First-principles data

As measured, TiSe2 (P-3m1) has a volume of 21.80 Å³/atom (diffraction). r²SCAN+D3(BJ) gives TiSe$_{2}$ (P6$_{3}$mc, No. 186) a V/N of 22.2 Å3/atom.

PET-OMAD-S (machine-learned potential) gives ordered AuInTe$_{1.5}$S$_{0.5}$ (C2, No. 5) (remark: without LO-TO splitting) a maximum zone-center phonon frequency (no LO-TO splitting) of 295 cm-1.

PET-OMAD-S (machine-learned potential) gives InSn$_{2}$AgTe$_{4}$ (P2/m, No. 10) a formation energy of -0.23 eV/atom.

GGA-PBEsol predicts that Ba2SrScO6 (Fm-3m) has a D(E) averaged from about 0.2 eV below to about 0.2 eV above E$_{F}$ of 1.548 states/eV per atom.

r²SCAN+D3(BJ) gives C$_{24}$H$_{15}$F$_{6}$O$_{8}$NS$_{8}$ (P-1, No. 2) a harmonic average of the effective mass of holes over crystal directions of 1.827 m0.

r²SCAN predicts that CdZrF6 (Cmme) (on the lattice of PbZrF6) has a threshold energy for strong absorption (10 per micrometer) of 5.581 eV, a power reflection coefficient at 589 nm of 5.429 %, an optical constant n at 589 nm of 1.608, an extinction coefficient k at 589 nm of 0.000, an optical constant n at 193 nm of 1.760 and an extinction coefficient k at 193 nm of 0.269.

r²SCAN+D3(BJ) predicts that Ga8Te5Se3 (Pm) (Pm order with 53% unlike pairs) has a formation energy of -0.50 eV/atom.

r²SCAN gives SrMnPb (P4/nmm) (remark: not the ground state) a D(E) averaged from about 0.2 eV below to about 0.2 eV above E$_{F}$ of 0.547 states/eV per atom, a near-E$_{F}$ spin polarization of -49.96 % and a highest spin magnetic moment among all atomic sites of 4.085 Bohr magnetons.

MACE-MPA-0 (machine-learned potential) predicts that Al$_{4}$In$_{2}$PSb$_{5}$ (Cm, No. 8) has a bulk modulus K of 50 GPa.

r²SCAN predicts that Hf6MnAsP (P-6) (spins alternating (10-10) planes) (remark: doubtful: it includes the strain energy of another functional's geometry) has an E − E$_{FM}$ (FM-initialized reference) of -4.56 meV per Mn atom.

CAM-B3LYP predicts that VMgO$_{3}$ (Cmcm, No. 63) ((100) plane strained biaxially by +2.4%) has a calculated band gap of 7.51 eV.

HSE predicts that Mg$_{2}$Pb$_{5}$Se$_{2}$Te$_{5}$ (R3m, No. 160) ((0001) plane strained biaxially by +1%) has a (0001) out-of-plane strain of -0.960 %.